Simulation summary

Hg₃Cs₂I₈ in Cm, no. 8
functional: RPBE
remark: it relaxed far from the starting structure
volume per atom: 63.0 Å³/atom
observed: volume 45.23 Å³/atom (294 K, diffraction)

geikielite (TiMgO₃) in R3̄, no. 148
functional: optB88-vdW
K_0: 169 GPa
observed: bulk modulus 161 GPa (single crystal, high-pressure single-crystal X-ray diffraction)

Sn₃ZnCs₂Se₈ in P2₁2₁2₁, no. 19
functional: r²SCAN0
theoretical band-gap energy: 3.18 eV
observed: band gap 2.12 eV (orthorhombic)

cubic TiBaO₃ in Pm3̄m, no. 221
functional: MACE-MPA-0 (a learned potential that was trained on PBE), at its own relaxed structure and not DFT's
heat of formation: -3.01 eV per atom
observed: TiBaO3 (P4mm): formation enthalpy -1659.8 kJ/mol (298 K)

RbSc(SeO3)2 in P63mc
functional: revTPSS
volume per atom: 17.3 Å³/atom
observed: volume 16.57 Å³/atom (298 K, diffraction)

CrB-type NbB in Cmcm, no. 63
functional: revPBE+D3
lattice parameter a: 3.256 Å
lattice constant b: 8.624 Å
unit cell dimension c: 3.126 Å
observed: a = 3.298, b = 8.724, c = 3.166 Å (diffraction, on the paper's own axes)

NaH₃Se₂O₆ in P2₁/c, no. 14
functional: r2SCAN
volume per atom: 11.9 Å³/atom

rutile ZnF₂ in P4₂/mnm, no. 136
functional: optB86b-vdW
heat of formation: -2.41 eV per atom
observed: formation enthalpy -2.641 eV/atom (298 K, fluorine bomb calorimetry)

rock-salt YbSe in Fm-3m
functional: AM05
second-order elastic constant C33: 154 GPa
second-order elastic constant C44: 30.7 GPa
second-order elastic constant C66: 30.7 GPa

SnGa₄Ba₄Se₁₂ in P4̄2₁c, no. 114, r2SCAN+rVV10 optimized structure
functional: r²SCANh
theoretical minimum direct energy gap: 2.50 eV
observed: band gap 2.16 eV (tetragonal)

A15 V3Ga in Pm-3n
functional: BEEF-vdW
volume per atom: 13.8 Å³/atom

Sm2Mn3Sb4S12 in C2/m, on the r2SCAN structure
functional: r²SCAN0
remark: 4f levels left out
theoretical band-gap energy: 2.46 eV
observed: optical gap 1.5 eV